DFT-PBE predicts that tetragonal GeAs has a density of states within about 0.2 eV of the Fermi level of 0.273 states/eV per atom and a mean Fermi velocity of 12.91 10⁵ m/s.
rVV10 gives Sn2Pb5GeTe2Se6 (space group Cm) a volume of 30.8 Å³ per atom.
r²SCAN+D3(BJ) predicts that a neutral Se interstitial in 2H-NbSe2 (space group P63/mmc) (24-atom cell) has a largest shift of a host atom of 0.184 Å.
DFT-PBE gives a (1 0 0)-oriented MnFeCo surface (space group Fmm2) (5.5 Å film) a net moment of 2.20 μB per atom.
DFT-PBE gives HfZrO4 (space group Pc) a density of 8.079 g/cm³, a mean distance to the nearest neighbour of 2.072 Å, a lattice constant a of 5.105 Å, a lattice constant b of 5.075 Å, a lattice constant c of 5.295 Å and a β of the conventional cell of 90.20 °.
DFT-PBE gives Ge at the Al position (4-fold site) in theta-Al2O3 (space group C2/m) (8.33% Ge) a lattice constant a of 12.00 Å, a lattice constant b of 2.947 Å, a lattice constant c of 5.786 Å, a mean distance from the doped site to its 4 nearest neighbours of 1.913 Å and a change in volume per atom of 2.392 %.
DFT-PBEsol gives Hf2TiN3 (space group C2/m) a volume of 10.7 Å³ per atom.
PET-OMat-S (machine-learned potential) gives a (1 1 0)-oriented MnPdNiAl surface (space group P4mm) (4.2 Å film) a surface energy of 1.46 J/m².
DFT-PBE predicts that HfNbC2 (space group P4/mmm) has a theoretical band gap of 0.00 eV.
DFT-PBEsol gives Fe at the Cr position in rutile CrO2 (12.5% Fe) a density of states within about 0.4 eV of the Fermi level of 0.477 states/eV per atom, a spin polarisation near the Fermi level of 32.64 %, a net spin moment of the cell of 14.96 μB and a largest spin moment on one atom of 2.018 μB.
Experiment gives YTaO4 (P2/c) a = 5.11, c = 5.292 Å (XRD, on the paper's own axes). Experiment gives YTaO4 (M' monoclinic, P2/c) a density of 7.55 g/cm³ (lightly doped phosphor). DFT-PBEsol predicts that M'-type YTaO4 has a lattice constant a of 5.103 Å, a lattice constant b of 5.418 Å, a lattice constant c of 5.284 Å, a density of 7.642 g/cm³, a mean distance to the nearest neighbour of 1.977 Å and a β of the conventional cell of 96.77 °.
DFT-PBEsol predicts that TaTiSi2 (space group Pmc21) has a theoretical band gap of 0.00 eV.
DFT-PBE predicts that N at the O position (site 6 of 8) in Hf2ZrTiO8 (space group Pmm2) (6.25% N) has a lattice constant a of 3.961 Å, a lattice constant b of 4.002 Å, a lattice constant c of 10.42 Å, a mean distance from the doped site to its 3 nearest neighbours of 2.141 Å and a change in volume per atom of 0.872 %.
DFT-PBE gives ordered AlP0.2As0.8 (space group R3m) a lowest optical phonon at the zone centre (negative if imaginary) of 52.93 cm⁻¹.
DFT-PBEsol predicts that neutral antisite Ni on the Zr sublattice in Zr3Ni3Sb4 (space group I-43d) (40-atom cell, from the pure elements) has a defect formation energy of 3.87 eV.
DFT-r2SCAN gives MgZnSi2P4 (space group P21) (remark: doubtful: it includes the strain energy of another functional's geometry) an energy of formation of -0.45 eV per atom.
rev-vdW-DF2 predicts that MoReS4 (space group Pmmn) has a volume of 17.6 Å³ per atom.
DFT-PBEsol gives a (11-20)-oriented In2AlSb3 surface (space group P3m1) (9.1 Å film) an electron affinity of 3.96 eV.
WC gives LuScPCl (space group R3m) a density of states within about 0.2 eV of the Fermi level of 0.406 states/eV per atom and a mean Fermi velocity of 4.447 10⁵ m/s.
DFT-PBEsol gives Na3I2Cl (space group C2/c) a volume of 29.2 Å³ per atom.
PBE0 gives a neutral vacant Ge site in beta-Ge3N4 (28-atom cell) a theoretical gap between filled and empty levels of 2.200 eV, a net spin moment of the cell of 4 μB and a largest spin moment on one atom of 0.639 μB.
AM05 predicts that B at the C position (site 5 of 5) in Hf2Si3C5 (space group P3m1) (1 in 15) has a net spin moment of the cell of 0.912 μB and a largest spin moment on one atom of 0.130 μB.
WC predicts that ZrHfCN (space group I-4m2) (remark: doubtful: it includes the strain energy of another functional's geometry) has an energy of mixing from ZrHfN2 and ZrHfC2 in the P4/mmm structure of -61.08 meV/atom.
DFT-PBEsol gives Sb4Se3Te3 (space group C2/m) an energy of formation of -0.18 eV per atom.